First-principles data

crystal  symmetry  system  lab value  method  remark  result
Zr2PtNi2 intermetallic  #127  (100) surface, 3.4 Å thick film  -  r2SCAN meta-GGA  doubtful  D(E) averaged from about 0.2 eV below to about 0.2 eV above E_F 0.950 states/eV per atom
titanium iridium germanide (TiIrGe)  #187  -  -  r2SCAN+SOC  -  D(E) averaged from about 0.4 eV below to about 0.4 eV above E_F 0.611 states/eV per atom
ordered Zr0.5Ti0.5NbN2 (11-20) surface  #156  6.0 Å thick film  -  r2SCAN+D3(BJ)-ATM  -  surface energy per unit area 2.86 J/m2
Al7N2As5  Cm  Te substituting for As (site 3 of 3), 1 in 10  -  DFT (PBEsol)  doubtful: it relaxed to a cell whose proportions differ from the given one's by over 8%  ΔE_sub 0.46 eV
triclinic CuWO4  P-1  In substituting for W, 1 in 4  CuWO4 (P-1): optical gap 2.3 eV (from a fit that assumes an indirect gap, at room temperature, by optical absorption, on a single crystal)  HSE06 hybrid DFT  not the ground state; doubtful  calculated maximum gap around the Fermi energy 1.698 eV
B4CO4  -  (110) film, about 12 Å thick (on the ordered crystal's own axes), with Se for the outermost O  -  r2SCAN meta-GGA  -  ionisation energy 5.56 eV
perovskite AlTi3C  -  germanium replacing carbon (Ge(C)), 1 in every 8 substituted  -  r2SCAN meta-GGA  -  lattice parameter along the a axis 4.227 angstrom; ⟨d_NN⟩ (dopant site, 6-fold coordination) 2.284 angstrom; ΔV_atom/V_atom 4.406 %
Mo2BC  Cmcm  (001) surface, 9.1 Å film  bulk Mo2BC (Cmcm): band gap 0 eV (a metal, no gap)  BEEF-vdW  -  calculated band-gap energy 0.00 eV
lanthanum silver silicide (La2AgSi2)  #12  (010) surface, 8.9 Å thick film  -  r2SCAN meta-GGA  doubtful: it includes the strain energy of another functional's geometry  surface energy per unit area 1.27 J/m2
bismuth oxide (BiO2)  #15  (001) surface, 14.6 Å thick film  -  PBEsol+D3(BJ)  doubtful: it includes the strain energy of another functional's geometry  surface energy per unit area 1.50 J/m2
ordered Hf0.5Zr0.5NbSn (100) surface  #107  4.0 Å thick film  -  HSE06 hybrid DFT  -  D(E) averaged from about 0.2 eV below to about 0.2 eV above E_F 0.986 states/eV per atom
nickel arsenide (Ni2As)  #225  (111) surface, 6.2 Å thick film  -  MACE-MPA-0 (machine-learned potential)  -  surface energy per unit area 0.69 J/m2